We ran rigid-ion Morse (force field) on GeSi2O6 (C2) (+1.2% uniaxial strain along [100]) and found that its E_strain is 0.357 meV atom⁻¹ and its uniaxial stress (tension positive) is 0.696 GPa. We ran PBEsol on Zr4HfSe10 (Immm) and found that its formation energy per atom is -1.03 eV/atom. When monoclinic Bi₂FeAlO₆ (C2/m) (pressurized to 4 GPa) is calculated with AM05 (remark: doubtful), the magnetic moment per atom is 0.25 μ_B/atom. As measured, unstrained Si3N4 (amorphous) has a band gap of 5.0 eV (approximate value). We ran GFN1-xTB (tight binding) on willemite-II Si3N4 (I-43d) (+2.4% biaxial strain in the (111) plane, other dimensions held) and found that its calculated energy band gap is 4.36 eV. We ran PBEsol on Mg2Cd2HgS5 (R3m) (-2.25% uniaxial strain along [0001]) and found that its mean transverse strain ε_trans is 0.698 %. When rhombohedral Cs₂ZrBr₃I₃ (R3m) (+1% equibiaxial strain in (0001)) is calculated with r2SCAN (remark: doubtful), the average electron effective mass is 1.59 m0. We ran PBE on trigonal TaZrCN (P3m1) and found that its density of states within about 0.2 eV of the Fermi energy is 0.734 states/eV per atom and its average v_F is 2.917 10⁵ m/s. We ran SevenNet-l3i5 (machine-learned potential) on Ta3CN2 (Imm2) (Imm2 order with 33% unlike pairs) and found that its total energy with respect to the Imm2 configuration with 50% unlike-atom pairs is 22.13 meV atom⁻¹. We ran LDA on B2 LiMg (Pm3̄m) and found that its single-crystal elastic constant C44 is 31.15 GPa, its Hill-averaged Poisson ratio is 0.235, its longitudinal wave velocity of the polycrystalline aggregate is 6.227 km/s, its isotropic aggregate V_S is 3.663 km/s and its elastic-constant Debye temperature T_D is 454.0 K. When trigonal La₅LuO₉ (P3m1) is calculated with HSE06@PBE, the calculated lowest direct bandgap is 5.805 eV. In the lab, unstrained NaFeO2 (Pna21) shows a volume of 13.60 Å³/atom (diffraction). When rhombohedral sodium ferrite (R3̄m) (uniaxially strained by +1.6% along [0001]) is calculated with LDA, the cell volume per atom is 9.0 Å^3/atom. When In3GaSb4 (R3m) (+0.75% uniaxial strain along [0001]) is calculated with PBE, the cell volume per atom is 35.1 Å^3/atom.